Calculated properties

Al2Ga2InAs5 in Cm, #8 was studied in r2SCAN+D3(BJ), where its reciprocal of the direction-averaged inverse hole effective mass equals 0.184 mₑ. Within PW91, a two-dimensional (2D) nanosheet of Ga2SeS (+2% uniaxial strain along a shortest lattice vector) is found to have a calculated Eg (direct) of 1.915 eV. Experiment gives unstrained Ag2BaAs2 (I4/mmm) a volume of 23.02 Å³/atom (295 K, diffraction). Within PBEsol, Ag2BaAs2 in I4/mmm, #139 (+1.5% uniaxial strain along [100]) is found to have a cell volume per atom of 23 Å^3/atom. NiPtFeMn in P4mm, #99 was studied in revTPSS, where its formation energy per atom equals -0.1 eV atom⁻¹. Experimentally, CrN (Fm-3m) has an ordered moment of 2.4 μB (for Cr, in the orthorhombic phase below the Néel point, by neutron diffraction). rock-salt chromium mononitride in Fm-3m, #225 was studied in LDA (VWN) (remark: not the ground state), where its electronic DOS in a window of about ±0.2 eV centered on the Fermi energy equals 0.957 states/eV per atom, its mean Fermi velocity ⟨vF⟩ equals 3.045 10⁵ m/s, its spin polarisation near the Fermi level equals 31.08 % and its maximum site-projected spin moment equals 1.423 μB. A two-dimensional (2D) nanosheet of ReWNbS6 (+0.5% uniaxial strain in its plane, at right angles to a shortest lattice vector) was studied in GLLB-SC, where its calculated Eg (direct) equals 1.907 eV. Within PBEsol, hafnium zirconate in Cmmm, #65 (-0.8% uniaxial strain along [001]) (remark: without LO-TO splitting) is found to have a highest-frequency Γ mode without LO–TO splitting of 786 cm^-1. Within PBE, RuLiN in P63mc, #186 is found to have a Hill shear modulus of 31.92 GPa, an E_Hill of 86.61 GPa, an elastic constant C11 of 259.8 GPa, an elastic constant C12 of 194.6 GPa and an elastic constant C13 of 36.07 GPa. NiK3Rb3O4 in P63mc, #186 was studied in PBE+U, where its formation energy per atom equals -1.2 eV atom⁻¹. Within PBE, Fe4O3F5 in Amm2, #38 (-2.25% uniaxial strain along [010], other dimensions held) is found to have a net magnetization of 0.0 μB per atom. CuZnAs in F-43m (+2% biaxial strain in the (001) plane, other dimensions held) was studied in PBEsol, where its average nearest-neighbor distance equals 2.551 Å, its shortest center-to-vertex distance in the As coordination polyhedron equals 2.551 Å and its first-shell As bond distance (max.) equals 2.551 Å. TaHfVC3 in P-3m1, #164 was studied in PET-OMat-S (machine-learned potential), where its lowest Γ-point phonon frequency excluding acoustic modes (imaginary reported as negative) equals 73.17 cm^-1. Within PBE, Ag3LiI4 in C2/m, #12 is found to have a density of 5.994 g/cc, an average nearest-neighbor distance of 3.056 Å, a cell length a of 14.39 Å, a cell parameter along the b axis of 4.351 Å, a unit cell dimension c of 7.529 Å and an angle between the a and c axes of the conventional cell of 99.93 deg. HfSnO4 in Cmmm (+1% biaxial strain in the (001) plane) was studied in PBEsol, where its first-shell Hf bond distance (max.) equals 2.111 Å and its εzz (z normal to the (001) plane) equals -0.635 %. As measured, RbNiF3 (P63/mmc) has a net moment of 0.151 μB/atom (at 4.2 K, from the saturation magnetisation, on a single crystal). rubidium nickel trifluoride in Pm-3m, #221 was studied in PBEsol+U, where its net magnetization equals 0.0 μB per atom. A two-dimensional (2D) nanosheet of Mo2S3Se (+1% biaxial strain in its plane) was studied in PBE (remark: doubtful), where its IP equals 5.9 eV. When ZrO2 (P42/nmc) is measured, the highest zone-centre phonon is 648 cm⁻¹ (tetragonal, powder, Raman spectroscopy). Within CHGNet 0.3.0 (machine-learned potential), tetragonal zirconium oxide (remark: without LO-TO splitting) is found to have a highest-frequency Γ mode without LO–TO splitting of 582 cm^-1. In the lab, unstrained AgNbO3 (Pbcm) shows a volume of 12.15 Å³/atom (292 K, diffraction). Within PBEsol, AgNbO3 in P4/mbm (-2% biaxial strain in the (001) plane) is found to have a cell volume per atom of 12 Å^3/atom. InMgTe2I in P2/m, #10 was studied in PBE, where its cell volume per atom equals 34 Å^3/atom. Within PET-MAD-S 1.6+D3(BJ) (machine-learned potential), BiSb3Te6 in R3m, #160 (+2.4% uniaxial strain along [1-100], other dimensions held) is found to have a strain energy of 3.368 meV atom⁻¹ and a uniaxial stress (+ tensile, − compressive) of 1.323 GPa. BPS4 in I222 (+3.6% biaxial strain in the (001) plane, other dimensions held) was studied in rev-vdW-DF2 (remark: without LO-TO splitting), where its highest-frequency Γ mode without LO–TO splitting equals 683 cm^-1. OsFeSr2O6 in P4/mmm, #123 was studied in PET-OMat-S (machine-learned potential), where its elastic constant C44 equals 75.25 GPa. When unstrained LiPtF6 (R-3) is measured, a = 4.975 Å (single crystal, 100 K, single-crystal X-ray diffraction). LiPtF6 in R-3 (+1.5% biaxial strain in the (0001) plane) was studied in PBEsol (remark: doubtful), where its cell length a equals 5.087 Å. As measured, In6WO12 (R-3) has a volume of 12.19 Å³/atom (diffraction). Within PBEsol, In6WO12 in R-3 is found to have a cell volume per atom of 12 Å^3/atom. MoW2S6O3 in Cmmm, #65 (at 3 GPa) was studied in PBEsol, where its first-shell O bond distance (max.) equals 1.874 Å and its volume change equals -2.924 %. Within rev-vdW-DF2, MnBaAsCl in Cm, #8 is found to have an electron effective mass of 0.88 mₑ. When CdGa2Te4 (I-4) is measured, a = 6.093, c = 11.81 Å (thiogallate) and the density is 5.77 g/cm³ (defect chalcopyrite). defect chalcopyrite cadmium gallium telluride was studied in PBEsol, where its cell length a equals 6.093 Å, its unit cell dimension c equals 11.80 Å, its density equals 5.780 g/cc, its average nearest-neighbor distance equals 2.659 Å, its shortest center-to-vertex distance in the Ga coordination polyhedron equals 2.633 Å and its first-shell Ga bond distance (max.) equals 2.646 Å. TlAuSe2 in I-4m2, #119 (-0.5% biaxial strain in the (001) plane) was studied in r2SCAN, where its electronic DOS in a window of about ±0.2 eV centered on the Fermi energy equals 0.723 states/eV per atom, its mean Fermi velocity ⟨vF⟩ equals 4.008 10⁵ m/s, its strain energy equals 0.136 meV atom⁻¹ and its average in-plane normal stress (+ tensile, − compressive) equals -0.167 GPa. Within LAK, BaNiO3-type barium zirconium selenide (at 3 GPa) is found to have a calculated energy gap of 0.0 eV. Al2NP in P3m1, #156 was studied in PBE, where its density equals 2.691 g/cc, its average nearest-neighbor distance equals 2.037 Å, its cell length a equals 3.487 Å, its unit cell dimension c equals 5.799 Å and its avg. 1NN shell distance (Al site) equals 2.030 Å. Within PBE, AlIn3P4 in R3m, #160 is found to have a cell volume per atom of 25 Å^3/atom. Within rev-vdW-DF2, WReS3Te in P3m1 is found to have an electronic DOS in a window of about ±0.2 eV centered on the Fermi energy of 0.365 states/eV per atom.